Calculated properties

B2 IrAl in Pm-3m (at 8 GPa) was studied in GGA-PBEsol, where its atomic volume equals 13 A^3/atom.
Within r²SCAN, Co2Ir3 in I4/mmm, tetragonal is found to have an atomic volume of 13 A^3/atom.
Within r²SCAN, NbTiSr2O6 in I4/m, tetragonal is found to have an atomic volume of 13 A^3/atom.
Within r²SCAN+D3(BJ)-ATM, TaS2 in R3m, rhombohedral (at 6 GPa) is found to have an atomic volume of 18 A^3/atom. When TaS2 (Fmm2) at ambient pressure is measured, the volume is 35.06 Å³/atom (diffraction).
Within GGA-PBEsol, InCo6Mn5 in Cmmm, orthorhombic is found to have an atomic volume of 12 A^3/atom.
SnInAlMgO6 in R3, rhombohedral was studied in MACE-MPA-0 (machine-learned potential), where its atomic volume equals 11 A^3/atom.
Within GGA-PBEsol, PtZn2O4 in Imma, orthorhombic (Imma order with 62% unlike pairs) is found to have an atomic volume of 11 A^3/atom.
ULi2O4 in Cmmm, orthorhombic was studied in r²SCAN, where its atomic volume equals 13 A^3/atom. Experiment gives ULi2O4 (Pnma) a volume of 11.73 Å³/atom (diffraction).
Within GGA-PBEsol, MnMg6O8 in Fm-3m, cubic (+0.5% uniaxial strain along [001]) is found to have an atomic volume of 10 A^3/atom.
C18H14O2S2 in P-1, triclinic (at 2 GPa) was studied in r²SCAN+D3(BJ), where its atomic volume equals 9 A^3/atom. In experiments on C18H14O2S2 (P-1) at ambient pressure, the volume is 10.94 Å³/atom (293 K, diffraction).
Within MEAM (force field), Ni8Fe2Mn in C2/m, monoclinic (+1.2% uniaxial strain along [100]) is found to have an atomic volume of 11 A^3/atom.
PbTlI3 in Cmcm, orthorhombic (+2.4% biaxial strain in the (001) plane) was studied in PET-MAD-S 1.6 (machine-learned potential), where its atomic volume equals 43 A^3/atom. As measured, unstrained PbTlI3 (Cmcm) has a volume of 40.81 Å³/atom (diffraction).